{"formula": "iron cobaltite", "sg": "Imma", "xc": "DFT-r2SCAN", "formation energy [eV atom⁻¹]": -1.42}
{"formula": "Ti3W2MoB4", "sg": "Amm2", "xc": "DFT-r2SCAN", "formation energy [eV atom⁻¹]": -0.69}
{"formula": "BaSiTeO₆", "sg": "P312", "xc": "DFT-HSE06", "formation energy [eV atom⁻¹]": -2.16}
{"formula": "NdMgHg", "sg": "P6̄2m", "xc": "DFT-r2SCAN", "formation energy [eV atom⁻¹]": -0.48}
{"formula": "Bi2CoMnO6", "sg": "C2/c", "xc": "r²SCAN+U", "formation energy [eV atom⁻¹]": -1.51}
{"formula": "chalcopyrite copper gallium selenide", "xc": "DFT-r2SCAN", "formation energy [eV atom⁻¹]": -0.57, "measured": "formation enthalpy -316.6 kJ/mol"}
{"formula": "La4SnBi2", "sg": "I-42d", "xc": "r²SCAN+rVV10", "formation energy [eV atom⁻¹]": -1.07}
{"formula": "YPdGa", "sg": "Pnma", "xc": "DFT-PBEsol", "formation energy [eV atom⁻¹]": -0.93}
{"formula": "antimony(III) sulfide", "sg": "P2₁/c", "xc": "HSE06+D3", "formation energy [eV atom⁻¹]": -0.26, "measured": "Sb2S3 (amorphous): formation enthalpy -0.313 eV/atom (298 K, orange form)"}
{"formula": "BaCu₂Ge", "sg": "Pmmn", "xc": "DFT-r2SCAN", "formation energy [eV atom⁻¹]": -0.30}
{"formula": "Zr₁₅VO₃₂", "sg": "P1", "xc": "r²SCAN+U", "formation energy [eV atom⁻¹]": -3.74}
{"formula": "zircon-type lutetium orthophosphate", "xc": "HSEsol", "formation energy [eV atom⁻¹]": -3.24, "measured": "formation enthalpy -1956 kJ/mol (powder, 298.15 K, oxide-melt solution calorimetry)"}
{"formula": "cesium pentafluorotellurate(IV)", "sg": "Pnma", "xc": "r²SCAN+rVV10", "formation energy [eV atom⁻¹]": -2.63}
{"formula": "CuBe₂AlTe₄", "sg": "I4̄2m", "xc": "HSE06+D3", "formation energy [eV atom⁻¹]": -0.41}
{"formula": "Y₃MgAl", "sg": "Cmcm", "xc": "DFT-r2SCAN", "formation energy [eV atom⁻¹]": -0.24}
{"formula": "LuNbN₂", "sg": "P6₃/mmc", "xc": "rev-vdW-DF2", "formation energy [eV atom⁻¹]": -1.70}
{"formula": "Nd3InC", "sg": "Pm-3m", "xc": "DFT-r2SCAN", "formation energy [eV atom⁻¹]": -0.47}
{"formula": "Sr₂CuF₆", "sg": "Cmce", "xc": "r²SCAN+U", "formation energy [eV atom⁻¹]": -3.47}
{"formula": "LaPO4", "sg": "P21/c", "xc": "DFT-r2SCAN", "formation energy [eV atom⁻¹]": -3.31, "measured": "formation enthalpy -1994 kJ/mol, or -3.445 eV/atom (powder, 298 K, oxide melt solution calorimetry)"}
{"formula": "C15 PrPt₂", "xc": "DFT-r2SCAN", "formation energy [eV atom⁻¹]": -1.12}
{"formula": "Al4CON2", "sg": "I-42m", "xc": "DFT-r2SCAN", "formation energy [eV atom⁻¹]": -1.51}
{"formula": "Na₃Tl", "sg": "I4/mmm", "xc": "DFT-r2SCAN", "formation energy [eV atom⁻¹]": -0.10}
{"formula": "Sc₂Al", "sg": "P6₃/mmc", "xc": "DFT-r2SCAN", "formation energy [eV atom⁻¹]": -0.37}
{"formula": "BaRe₂O₈·H₂O", "sg": "P1̄", "xc": "r²SCANh", "formation energy [eV atom⁻¹]": -1.93}
{"formula": "Pd3Ge", "sg": "I4/mcm", "xc": "DFT-r2SCAN", "formation energy [eV atom⁻¹]": -0.42}
{"formula": "SrCa₂(PO₄)₂", "sg": "R3̄m", "xc": "DFT-HSE06", "formation energy [eV atom⁻¹]": -2.98}
{"formula": "Rh₂InGe", "sg": "P2₁/c", "xc": "r²SCAN+rVV10", "formation energy [eV atom⁻¹]": -0.47}
{"formula": "Ta₄CoAs", "sg": "I422", "xc": "r²SCAN+rVV10", "formation energy [eV atom⁻¹]": -0.40}
{"formula": "CdBiSb", "sg": "P1", "xc": "r²SCAN+rVV10", "formation energy [eV atom⁻¹]": 0.06}
{"formula": "La₃Ag₁₁", "sg": "Immm", "xc": "r²SCAN+rVV10", "formation energy [eV atom⁻¹]": -0.20}
{"formula": "KAg3Zn2", "sg": "P6/mmm", "xc": "DFT-r2SCAN", "formation energy [eV atom⁻¹]": -0.01}
{"formula": "HgZnTeS", "sg": "R3m", "xc": "r²SCAN+rVV10", "formation energy [eV atom⁻¹]": -0.41}